First-principles data

1. Ga8PAs6Sb [Pmm2, #25], lattice parameters set to In8PAs6Sb values: PBEsol average nearest-neighbor distance ⟨d_NN⟩ 2.615 Å, average distance from the Ga site to its 4 nearest neighbors 2.650 Å
2. TaLuO4 [Pmn21, #31]: LDA theoretical E_g^dir 4.478 eV
3. In3Y2Mg3 [P-6m2, #187]: PBEsol a-axis length 5.137 Å, cell parameter along the c axis 9.192 Å, density 4.705 g/cc, average nearest-neighbor distance ⟨d_NN⟩ 2.996 Å
4. FeCoB [Ima2], +1.5% biaxial strain in the (001) plane: PBEsol a-axis length 4.210 Å, lattice parameter b 5.050 Å, cell parameter along the c axis 4.908 Å, density 7.994 g/cc, average nearest-neighbor distance ⟨d_NN⟩ 2.114 Å, minimum first-shell distance around B 2.105 Å
5. MgSrSe2 [R-3m, #166], +0.75% (0001) biaxial strain: PBEsol (remark: without LO-TO splitting) top zone-centre optical mode 249 cm^-1
6. MoReTe4 [P-3m1]: MACE-MPA-0 (machine-learned potential) (remark: doubtful: it includes the strain energy of another functional's geometry) ΔH_f -0.04 eV atom⁻¹
7. PtNiSi2 [Pmn21], +1.5% uniaxial strain along [010]: PBEsol theoretical electronic band gap 0.00 eV
8. CdZnO2 [P-4m2]: PET-OMAD-S (machine-learned potential) volume 13.8 Å³ per atom
9. PbAlLa [I41md, #109]: LDA DOS near E_F (about ±0.2 eV) 0.415 states/eV per atom
10. SiGe [Pmma], -1.2% biaxial strain in the (100) plane: PBE volume 21.7 Å³ per atom
11. Pb4SSeTe2 [R3m, #160], +1% (0001) biaxial strain: HSE06 (remark: doubtful: the step to a band edge, which was taken from another method's bands, may not hold here) theoretical electronic band gap 0.80 eV
12. Al3Ga4As7 [R3m, #160]: PBEsol density 4.598 g/cc, average nearest-neighbor distance ⟨d_NN⟩ 2.454 Å, a-axis length 4.012 Å, cell parameter along the c axis 68.73 Å, average distance from the As site to its 4 nearest neighbors 2.456 Å
13. MoReS2Te2 [P3m1, #156]: LDA DOS near E_F (about ±0.2 eV) 0.474 states/eV per atom
14. GaSiGe2 [P2, #3]: MACE-MPA-0 (machine-learned potential) volume 18.2 Å³ per atom
15. HfZr3O8 [Pmm2], +0.5% biaxial strain in the (010) plane: PBE a-axis length 3.635 Å, lattice parameter b 7.204 Å, cell parameter along the c axis 5.305 Å, density 6.934 g/cc, average nearest-neighbor distance ⟨d_NN⟩ 2.072 Å, minimum first-shell distance around Hf 2.067 Å
16. tetragonal TiBaO3 [P4mm, #99], +1.5% (100) biaxial strain: B3LYP theoretical E_g^dir 3.971 eV [experimental value: unstrained TiBaO3 (P4mm): smallest direct gap = 3.05 eV (298 K, optical absorption)]
17. RuB2 [Pmmn, #59], uniaxial strain ∥ [100]: -2.4%: PBE volume 8.9 Å³ per atom [experimental value: unstrained RuB2 (Pmmn): volume = 8.97 Å³/atom (diffraction)]
18. Cu3Au2Ag3Sn4 [P2/m]: SevenNet-0 (machine-learned potential) compression modulus 61 GPa
19. Ga2YN3 [Cmcm, #63]: r2SCAN (remark: without LO-TO splitting) top zone-centre optical mode 756 cm^-1
20. NaSmS2 [P4/mmm], -0.8% biaxial strain in the (001) plane: PET-OMat-S (machine-learned potential) strain energy 1.250 meV atom⁻¹, average in-plane normal stress (+ tensile, − compressive) -1.085 GPa
21. Mo3Se5Te, sheet: vdW-DF-cx (remark: doubtful) E_vac − E_VBM 5.25 eV
22. HgMgSe2 [P3m1, #156]: HSE06@PBE theoretical E_g^dir 0.977 eV
23. PbSe, atomically thin sheet: PET-MAD-S 1.6 (machine-learned potential) (remark: without LO-TO splitting) top zone-centre optical mode 172 cm^-1
24. Co4Zr4Sb3As [P-43m, #215]: GW (G0W0@PBE) theoretical electronic band gap 1.24 eV
25. InBr [Cmcm], on the lattice of InI: GW (G0W0@PBE) theoretical electronic band gap 2.24 eV [experimental value: InBr (Cmcm): band gap = 2.13 eV (an indirect exciton gap, at 2 K, by wavelength-modulated absorption, on a single crystal)]
26. WHfO5 [I4mm, #107]: PBE volume 19.7 Å³ per atom
27. NbTiSi4 [Amm2, #38], uniaxial strain ∥ [001]: +1.5%: PBEsol volume 14.4 Å³ per atom
28. 1T-NbTe2 [P-3m1, #164]: vdW-DF-C09 (remark: without LO-TO splitting) top zone-centre optical mode 263 cm^-1 [experimental value: NbTe2 (monoclinic distorted 1T, C2/m): highest zone-centre phonon = 254.1 cm⁻¹ (Raman spectroscopy)]
29. Al2CH2 [I-4m2]: PBEsol density 1.782 g/cc, average nearest-neighbor distance ⟨d_NN⟩ 1.808 Å, a-axis length 3.702 Å, cell parameter along the c axis 9.247 Å, average distance from the Al site to its 5 nearest neighbors 1.899 Å
30. NaLiNb2O6 [R3], +0.75% biaxial strain in the (11-20) plane: MACE-MPA-0 (machine-learned potential) strain energy 0.741 meV atom⁻¹, average in-plane normal stress (+ tensile, − compressive) 1.305 GPa
31. AlYO3 [R-3c, #167], lattice parameters set to LaAlO3 values: PBEsol (remark: without LO-TO splitting) top zone-centre optical mode 683 cm^-1
32. AlNi2As [Pmn21, #31], +1.6% (001) biaxial strain: LDA DOS near E_F (about ±0.2 eV) 0.289 states/eV per atom, strain energy 4.615 meV atom⁻¹, average in-plane normal stress (+ tensile, − compressive) 3.454 GPa